Computed values

Crystal  Space group  Case  Method  Remark  Result  measured
ScBi$_{2}$SbTe$_{6}$  R3m, no. 160  +1.2% equibiaxial strain in (0001)  PBE+D3(BJ)  -  reciprocal of the direction-averaged inverse hole effective mass 0.121 m_0; E$_{strained}$ − E$_{unstrained}$ 1.933 meV/atom; mean biaxial stress (tension positive) 0.807 GPa  -
Sn$_{3}$Ge$_{4}$SeTe$_{6}$  Cm, no. 8  -1% equibiaxial strain in (001)  r²SCAN  -  calculated E$_{g}$ 0.4 eV  -
B$_{4}$P$_{3}$N  P$\bar{4}$3m, no. 215  -  GFN1-xTB (tight binding)  -  wavenumber of the lowest-lying optical phonon at the Brillouin zone centre (negative if imaginary) 302.5 1/cm  -
MnNiP  P$\bar{6}$2m, no. 189  -  RPBE  -  net spin moment 0.8 Bohr magnetons per atom  -
NbTa$_{5}$IrPt  Pmm2, no. 25  -  LAK  -  N(E) within ~0.2 eV of E$_{F}$ 0.689 states/eV per atom  -
ZrSnS2Se2  -  sheet, -1% biaxial strain in its plane  PBE  -  average distance from each atom to its closest neighbor 2.625 Å; out-of-plane distance between the outermost atoms 3.265 Å; shortest Zr nearest-neighbour distance 2.566 Å; maximum distance from Zr to its first-shell neighbors 2.765 Å  -
Y$_{3}$Si$_{6}$N$_{11}$  P4bm, no. 100  -  HSE06@PBE  -  calculated min. direct gap 4.498 eV  -
VTi$_{3}$Si$_{4}$  Pm, no. 6  -  LDA  -  calculated E$_{g}$ 0.0 eV  -
TiMoN$_{2}$  P3m1, no. 156  -  SCAN  -  N(E) within ~0.2 eV of E$_{F}$ 0.387 states/eV per atom; average v$_{F}$ 2.496 10⁵ m/s  -
zinc-blende aluminium phosphide  F$\bar{4}$3m, no. 216  fixed GaP cell  GW (G₀W₀@PBE)  -  calculated min. direct gap 4.296 eV  unstrained AlP (F-43m): smallest direct gap 3.6 eV (298 K, at zone centre)
matlockite-type SrFBr  -  -1% axial strain in the [110] direction  PBE  -  cell volume per atom 23 Å³ per atom  -
MgZn$_{3}$Te$_{4}$  Amm2, no. 38  -0.75% equibiaxial strain in (001)  PET-OMat-S (machine-learned potential)  -  E$_{strained}$ − E$_{unstrained}$ 0.533 meV/atom; mean biaxial stress (tension positive) -0.372 GPa  -
CdSn$_{2}$CuO$_{4}$  Imm2, no. 44  -  MACE-MPA-0 (machine-learned potential)  doubtful: it relaxed to a cell whose proportions differ from the given one's by over 8%  wavenumber of the lowest-lying optical phonon at the Brillouin zone centre (negative if imaginary) 60.24 1/cm  -
W2Mo2Se7Te  P3m1  -3% biaxial strain in the (0001) plane  PBE+D3(BJ)  -  conduction-band effective mass 0.42 m_0  -
Ag$_{4}$CuAl$_{5}$  P$\bar{6}$m2, no. 187  under 3 GPa  PBEsol  -  cell volume per atom 15 Å³ per atom  -
Pt2GeSi  Pmn21  -  PBEsol  -  N(E) within ~0.2 eV of E$_{F}$ 0.237 states/eV per atom  -
Zn4S2SeTe  P3m1  P3m1 order with 40% unlike pairs  PBE  -  calculated E$_{g}$ 0.2 eV  -
Mg$_{3}$ZnO$_{4}$  Cmmm, no. 65  -  GW (G₀W₀@PBE)  -  calculated E$_{g}$ 5.3 eV  -
fluorite-type SnO2  Fm-3m  -  SCAN  -  calculated E$_{g}$ 0.9 eV  SnO2 (P42/mnm): band gap 3.7 eV (n-type)
ZrTiCo$_{2}$Si$_{4}$  Pm, no. 6  +3% equibiaxial strain in (100)  PBEsol  -  N(E) within ~0.2 eV of E$_{F}$ 0.544 states/eV per atom; E$_{strained}$ − E$_{unstrained}$ 22.48 meV/atom; mean biaxial stress (tension positive) 8.612 GPa  -
YScB$_{2}$O$_{6}$  R$\bar{3}$, no. 148  +1% equibiaxial strain in (0001)  PBE  -  cell volume per atom 11 Å³ per atom  -
BaAgAs  P63/mmc  -  PBE  -  ρ$_{calc}$ 6.254 g/cm³; average distance from each atom to its closest neighbor 2.963 Å; unit cell dimension a 4.654 Å; unit-cell parameter c 9.062 Å; mean distance d$_{avg}$ of the 12 nearest atoms from the Ba site 3.515 Å  a = 4.607, c = 8.915 Å (powder XRD)
cubic lead hafnate  -  -  PBEsol  -  calculated min. direct gap 2.361 eV  PbHfO3 (perovskite, Pbam): band gap 3.4 eV (optical measurement)
zinc tin nitride (ZnSnN$_{2}$)  R3m, no. 160  -  PBEsol  -  elastic tensor component C$_{44}$ 50.78 GPa  -
BaAg$_{2}$Se$_{2}$  I4/mmm, no. 139  -  PET-OMat-S (machine-learned potential)  -  B$_{0}$ 47 GPa  -
alpha-quartz silicon dioxide  -  -  PBE0@PBE  -  calculated min. direct gap 8.603 eV  SiO2 (P42/mnm): optical gap 8.75 eV (single crystal, 290 K, optical absorption threshold)
PtMoSe$_{3}$Te  -  2D sheet  HSE06@PBE  -  calculated E$_{g}$ 0.8 eV  -
GaAl$_{2}$N$_{3}$  P6$_{3}$mc, no. 186  -  rSCAN  doubtful: it includes the strain energy of another functional's geometry  E$_{f}$ -1.4 eV/atom  -
magnesium sulphide (MgS)  P6$_{3}$mc, no. 186  -1% axial strain in the [1$\bar{1}$00] direction  MACE-MPA-0 (machine-learned potential)  -  cell volume per atom 23 Å³ per atom  unstrained MgS (Fm-3m): volume 17.61 Å³/atom (diffraction)
KTlI$_{2}$  P$\bar{3}$m1, no. 164  -  PBE  -  B$_{0}$ 12 GPa  -
lutetium(III) telluride (Lu$_{2}$Te$_{3}$)  R$\bar{3}$c, no. 167  -  PBEsol  -  conduction-band effective mass 0.43 m_0  -
Pb$_{3}$Zr$_{2}$TiO$_{9}$  Pm, no. 6  -  HSEsol  -  calculated E$_{g}$ 3.8 eV  -